Crystal & Symmetry & System & Theory & Remark & Result & expt. \\
\hline
K$_6$NI$_3$ & No. 225 & - & HSE & - & computed direct gap E$_g$,dir 0.649 eV & - \\
Ga$_3$In$_4$Sb$_6$As & No. 160 & - & PET-OMat-S (machine-learned potential) & - & elastic tensor component C$_{44}$ 19.14 GPa; Hill-averaged Poisson ratio 0.274; Vickers hardness H$_V$ from an empirical formula 3.240 GPa; longitudinal sound speed in the polycrystalline material 3.593 km s⁻¹; transverse elastic wave velocity in the polycrystal 2.005 km s⁻¹; Debye temperature Θ$_D$ from the average sound velocity 207.7 K & - \\
FeCdKF$_6$ & No. 74 & - & PBE+U & - & volume per atom 17 A^3/atom & - \\
Zn$_2$CdO$_3$ & No. 186 & [0001] axis strained uniaxially by +2.4% & GGA-PBEsol & - & minimum optical phonon frequency ω$_{min}$ at the Γ point (imaginary modes negative) 30.77 1/cm & - \\
TaMoN2 & P-3m1 & - & GGA-PBE & - & volume per atom 10 A^3/atom & - \\
Al$_2$SbI & No. 187 & - & DFT-LDA & - & volume per atom 31 A^3/atom & - \\
rutile SnO$_2$ & No. 136 & external pressure of 4 GPa & MACE-MPA-0+D3(BJ) (machine-learned potential) & - & minimum optical phonon frequency ω$_{min}$ at the Γ point (imaginary modes negative) 78.42 1/cm & - \\
B20 CoGe & No. 198 & - & DFT-LDA & - & minimum optical phonon frequency ω$_{min}$ at the Γ point (imaginary modes negative) 145.5 1/cm & - \\
AgS & No. 216 & - & MS2 & - & electronic density of states near the Fermi level (within about 0.2 eV) 0.901 states/eV per atom; average v$_F$ 4.749 10⁵ m/s & - \\
Al4NPAs2 & Cm & -3% biaxial strain in the (001) plane & GFN1-xTB (tight binding) & - & strain energy 12.37 meV per atom; direction-averaged in-plane stress σ$_{ip}$ (positive for tension) -3.554 GPa & - \\
WO3 & Pm-3m & -0.8% uniaxial strain along [001] & DFT-LDA & - & volume per atom 13 A^3/atom & unstrained WO3 (P21/c): volume = 13.22 Å³/atom (diffraction) \\
RuCo2Si6 & I4/mmm & - & DFT-LDA & doubtful: it includes the strain energy of another functional's geometry & formation energy per atom -0.5 eV per atom & - \\
cubic diamond (C) & - & - & CHGNet 0.3.0 (machine-learned potential) & doubtful: it includes the strain energy of another functional's geometry & ΔE (vs. P63/mmc phase) 96.22 meV per atom & - \\
Be$_2$RbBO$_3$F$_2$ & No. 155 & - & GW (G0W0 from PBE) & - & computed direct gap E$_g$,dir 8.841 eV & optical gap = 7.75 eV (UV absorption edge) \\
In$_6$P$_5$As & No. 21 & - & DFT-LDA & - & computed direct gap E$_g$,dir 0.189 eV & - \\
BiNbLi$_2$O$_6$ & No. 146 & biaxial ε$_∥$ = +3%, (0001) plane & MACE-MPA-0 (machine-learned potential) & - & volume per atom 13 A^3/atom & - \\
PbAuNd & No. 164 & - & WC & - & electronic density of states near the Fermi level (within about 0.2 eV) 5.496 states/eV per atom; spin polarization near the Fermi level 88.05 %; maximum atom-resolved spin moment 3.451 Bohr magnetons & - \\
SnSi$_3$ & No. 160 & - & GGA-PBEsol & - & minimum optical phonon frequency ω$_{min}$ at the Γ point (imaginary modes negative) 73.35 1/cm & - \\
BiSbSe$_2$Te & - & 2D sheet & GGA-PBEsol & - & ionization potential (IP) 5.6 eV & - \\
Nb2Mo2Ge3Si5 & Amm2 & - & SCAN & - & electronic density of states near the Fermi level (within about 0.4 eV) 0.291 states/eV per atom & - \\
B2 FeCo & No. 221 & - & RPBE & - & electronic density of states near the Fermi level (within about 0.2 eV) 0.649 states/eV per atom; average v$_F$ 3.729 10⁵ m/s; spin polarization near the Fermi level -53.32 %; maximum atom-resolved spin moment 2.848 Bohr magnetons & ordered moment = 2.9 μB (for Fe, ordered alloy, neutron diffraction and magnetometer) \\
Zr$_2$CaSrO$_6$ & No. 121 & - & GGA-PBEsol & - & effective mass of electrons 0.91 m₀ & - \\
Al$_2$Ga$_2$La & No. 139 & - & GGA-PBE & doubtful & electronic density of states near the Fermi level (within about 0.2 eV) 0.417 states/eV per atom & - \\
galena (PbS) & - & - & GGA-PBE & - & volume per atom 27 A^3/atom & volume = 25.86 Å³/atom (120 K, diffraction) \\
Al$_3$Ga$_3$Ni$_2$Pt$_2$ & No. 6 & biaxial ε$_∥$ = +1.5%, (001) plane & GGA-PBE & - & a 5.177 Å; b-axis lattice constant 4.227 Å; c 7.134 Å; ρ 8.484 g/cm3; mean distance to the closest neighbouring atom 2.495 Å; d$_{min}$(Ni–first shell) 2.435 Å & - \\
3R-GaSe & - & biaxial ε$_∥$ = -2%, (0001) plane & HSE06@PBE & - & computed direct gap E$_g$,dir 2.251 eV & unstrained GaSe (R3m): band gap = 2.01 eV (295 K, photoluminescence peak) \\
VTiZrN$_3$ & No. 164 & ordered P$\bar{3}$m1 structure with 33% unlike-atom pairs & GGA-PBE & - & electronic density of states near the Fermi level (within about 0.4 eV) 0.559 states/eV per atom; total-energy difference E − E(ordered P3m1) 0.685 meV per atom & - \\
Pb$_2$Si$_3$CGe$_4$ & No. 160 & external pressure of 4.5 GPa & r²SCAN+rVV10 & - & electronic density of states near the Fermi level (within about 0.2 eV) 0.217 states/eV per atom & - \\
PbAgAs & No. 131 & - & GGA-PBEsol & - & volume per atom 27 A^3/atom & - \\
Ni & Im-3m & - & GGA-PBE & - & ρ 8.877 g/cm3; mean distance to the closest neighbouring atom 2.425 Å; a 2.800 Å; average Ni-site bond length (8 nearest neighbors) 2.425 Å & Ni (bcc, Im-3m): a = 2.82 Å (film, for GaAs(001), epitaxial on GaAs(001), grown at 170 K); Ni (α): density = 8.9 g/cm³ (293 K) \\
Ni$_8$SiGe$_3$ & No. 187 & external pressure of 4 GPa & GGA-PBE & - & computed bandgap energy 0.0 eV & - \\
BiSbSe$_3$ & - & 2D sheet & PBE+D3(BJ) & - & harmonic average of the effective mass of holes over crystal directions 0.658 m₀ & - \\